Calculations on ordered PdIn0.75Al0.25 in R3, rhombohedral with r2SCAN meta-GGA yield a volume of 17.1 Å³ per atom.

Calculations on NbNi14W in P4/mmm, tetragonal with r2SCAN meta-GGA yield a volume of 11.2 Å³ per atom.

Calculations on AmCl8Ga2 in P2/c, monoclinic with r2SCAN+rVV10 yield a volume of 26.9 Å³ per atom.

With r2SCAN meta-GGA, we obtain for Zr3RuZn2 in P-3m1 a volume of 18.0 Å³ per atom.

Calculations on Ac2BiLiS5 in Cmc2_1, orthorhombic with r2SCAN meta-GGA yield a volume of 24.5 Å³ per atom.

Calculations on Ba3NpO6 in C2/m with r2SCAN meta-GGA yield a volume of 18.4 Å³ per atom.

With r2SCAN meta-GGA, we obtain for GePtZn in F-43m, cubic a volume of 17.3 Å³ per atom.

With r2SCAN meta-GGA, we obtain for Ir4P3Zr2 in P-62m, hexagonal a volume of 15.2 Å³ per atom.

Calculations on YMn3Al4O12 in Im-3 with r2SCAN+U yield a volume of 9.2 Å³ per atom.

Calculations on Al4Rh5Sc in P4/mmm, tetragonal with r2SCAN meta-GGA yield a volume of 13.8 Å³ per atom.

With r2SCAN+rVV10, we obtain for I12RhTb7 in R-3, rhombohedral a volume of 36.9 Å³ per atom.

Calculations on La3Pd4Sb4 in Immm, orthorhombic with r2SCAN meta-GGA yield a volume of 24.7 Å³ per atom.

With r2SCAN meta-GGA, we obtain for Al20CeCr2 in Fd-3m, cubic a volume of 16.1 Å³ per atom. In experiments on it, the volume is 16.54 Å³/atom (298 K, diffraction).

With r2SCAN meta-GGA, we obtain for Hg3Sn3Th2 in Pmmm, orthorhombic a volume of 26.0 Å³ per atom.

With r2SCAN+rVV10, we obtain for AsCsTe3Zn in P2_1/m, monoclinic a volume of 34.8 Å³ per atom.

With r2SCAN meta-GGA, we obtain for Au4GaY in P2/m, monoclinic a volume of 19.5 Å³ per atom.

With r2SCAN meta-GGA, we obtain for Ru5Ta6W in Immm, orthorhombic a volume of 15.9 Å³ per atom.

With r2SCAN+U, we obtain for xanthiosite (nickel arsenate) in P2_1/c, monoclinic a volume of 10.8 Å³ per atom. In experiments on it, the volume is 10.79 Å³/atom (diffraction).

Calculations on ScZrV2O6 in P1 with r2SCAN+U yield a volume of 11.3 Å³ per atom.

With r2SCAN+rVV10, we obtain for HgI8Tl2 in C2/m, monoclinic a volume of 41.8 Å³ per atom.

Calculations on Mg3P4Rh7 in C2/m, monoclinic with r2SCAN meta-GGA yield a volume of 14.5 Å³ per atom.

With r2SCAN+rVV10, we obtain for Ca5GaBr5 in C2/m a volume of 30.8 Å³ per atom.

With r2SCAN meta-GGA, we obtain for F15Ga3In14O8Pt2 in R-3, rhombohedral a volume of 15.9 Å³ per atom.

With r2SCAN+rVV10, we obtain for Ac4Si2Cl3 in P-3m1 a volume of 32.5 Å³ per atom.

With r2SCAN meta-GGA, we obtain for Y6C3S2 in C2/m a volume of 20.4 Å³ per atom.

Calculations on BiScGeO5 in C2/c with r2SCAN meta-GGA yield a volume of 13.3 Å³ per atom.

Calculations on Ca4Pd3 in R-3m, rhombohedral with r2SCAN meta-GGA yield a volume of 24.7 Å³ per atom.

Calculations on RbAuCl2 in R-3m with r2SCAN+rVV10 yield a volume of 41.2 Å³ per atom.

Calculations on BaPd2Zn in Pmmn, orthorhombic with r2SCAN meta-GGA yield a volume of 23.5 Å³ per atom.

With r2SCAN+rVV10, we obtain for C7H9BrCuN in C2/c, monoclinic a volume of 10.1 Å³ per atom. When C7H9BrCuN (C2/c) is measured, the volume is 11.06 Å³/atom (298 K, diffraction).

With r2SCAN+rVV10, we obtain for Ba2MnZrTe5 in Cmc21 a volume of 34.2 Å³ per atom.

Calculations on GdHfN2 in R-3m with r2SCAN meta-GGA yield a volume of 13.2 Å³ per atom.